At the HISS level, α-YC₂ (uniaxially strained by +2% along [110], zero transverse strain) (remark: without LO-TO splitting) shows a highest optical phonon frequency at Γ of 1781 cm^-1. At the DFT (PBEsol) level, tetragonal WAg₂Cu (#123) shows a theoretical density of 12.87 g/cc, a mean nearest-neighbour distance of 2.701 Å, an a of 2.704 Å, a unit cell dimension c of 8.171 Å and a ⟨d⟩ from the Ag site to its 12 NNs of 2.768 Å. At the PET-MAD-S 1.6 (machine-learned potential) level, orthorhombic ordered MoSi₀.₅Ge₁.₅ (#38) shows a ΔHf of -0.16 eV per atom. According to DFT (r2SCAN), tetragonal Ta₃Cr (#123) (under biaxial strain of -2% in the (100) plane) has a softest optical mode frequency at q = 0 (negative if unstable) of 96.58 cm^-1. At the DFT (r2SCAN) level, monoclinic Mg₃HfZrTiN₆ (#5) shows a static dielectric constant of 173.7. According to PBEsol+D3, orthorhombic ordered Ag₂ZnIn₀.₅Ga₀.₅ (#65) has a N(E) within ~0.4 eV of EF of 0.296 states/eV per atom. At the DFT (PBEsol) level, tetragonal Ti₂As₃S (#99) shows a bulk modulus B0 of 122 GPa. At the vdW-DF-cx level, rhombohedral ZnCN₂ (#166) (remark: doubtful) shows a direction-averaged hole mass mh (harmonic mean) of 0.858 m₀. According to hybrid DFT (HSE06), 9R-BaRuO₃ (#166) (uniaxially strained by -3.6% along [112̄0], zero transverse strain) (remark: doubtful: the average over energy may be far from the value at the Fermi level itself, and can even change the other way) has a N(E) within ~0.4 eV of EF of 0.348 states/eV per atom. According to DFT (PBEsol), hexagonal ZnS (#186) (under biaxial strain of +2% in the (0001) plane) (remark: without LO-TO splitting) has a highest optical phonon frequency at Γ of 331 cm^-1. Experimentally, unstrained ZnS (F-43m) has a highest zone-centre phonon of 277.5 cm⁻¹ (16 K, Raman scattering). According to DSH, tetragonal SrAu₂O₂ (#141) has a calculated direct band gap of 3.087 eV. At the hybrid DFT (HSE06) level, tetragonal K₂CdSnS₄ (#82) (at 0.5 gigapascals) shows a calculated Eg of 2.80 eV. Experiment gives K2CdSnS4 (monoclinic) at ambient pressure a band gap of 2.2 eV. At the Stillinger-Weber (force field) level, orthorhombic ordered Cd₀.₂Hg₀.₈Se (#44) (remark: without LO-TO splitting) shows a highest optical phonon frequency at Γ of 239 cm^-1. At the DFT (PBEsol) level, hexagonal ZnTe (#181) (under biaxial strain of -2.4% in the (112̄0) plane) shows a softest optical mode frequency at q = 0 (negative if unstable) of 41.51 cm^-1. According to GW (G0W0 from PBEsol), rhombohedral LiSc₂TaO₆ (#146) has a calculated Eg of 6.36 eV. At the DFT (PBEsol) level, NbRuBi (F-43m) shows a bulk modulus B0 of 167 GPa.